First-principles data

ordered Hf0.5Zr0.5Se2 in P21/m, (010) facet, 7.9 Å film
functional: DFT-PBE
calculated bandgap: 0.8 eV

SnCu intermetallic, (10-10) thin film, about 11 Å thick, with Bi for the outermost Sn
functional: DFT-PBEsol
calculated bandgap: 0.0 eV

ordered Rb0.5K0.5CuO2 in Amm2
functional: PW91
calculated bandgap: 0.8 eV

AgLiCl2 (silver lithium chloride) in R-3m, (10-10) facet, 6.5 Å film
functional: DFT-PBE
calculated bandgap: 1.4 eV

ordered Nb0.5Ta0.5S1.5Se0.5 in Pm
functional: PBE+D3(BJ)
calculated bandgap: 0.0 eV

B1 lithium chloride
functional: PBE0
calculated bandgap: 8.7 eV
expt.: band gap 9.33 eV

HgMgSeTe in R3m
functional: DFT-PBE
calculated bandgap: 0.2 eV

KNaSe (potassium sodium selenide) in F-43m
functional: RPBE
calculated bandgap: 2.2 eV

GeSiN2O in P21
functional: HSE03
calculated bandgap: 5.0 eV

GaAlWO6 (gallium aluminum tungsten oxide) in P-421m
functional: DFT-PBEsol
calculated bandgap: 1.1 eV

Ta2BP in R-3m
functional: DFT-PBEsol
calculated bandgap: 0.0 eV

NbAs2 (niobium diarsenide) in C2/m
functional: MS2
calculated bandgap: 0.0 eV
expt.: band gap 0 eV (a metal, no gap)

IrPt3Ag4 intermetallic in P-6m2
functional: revPBE
calculated bandgap: 0.0 eV

trigonal LN, (11-20) facet, 7.6 Å film
functional: DFT (LDA)
calculated bandgap: 2.7 eV
expt.: bulk LiNbO3 (ferroelectric, congruent, R3c): optical gap 3.94 eV (UV-VIS absorption)

rutile-type silicon dioxide, (001) facet, 5.4 Å film
functional: DFT-PBEsol
calculated bandgap: 4.2 eV
expt.: bulk SiO2 (P42/mnm): optical gap 8.75 eV (single crystal, 290 K, optical absorption threshold)

CeSn3, (111) film, about 8 Å thick, with La for the outermost Ce
functional: DFT-PBEsol
calculated bandgap: 0.0 eV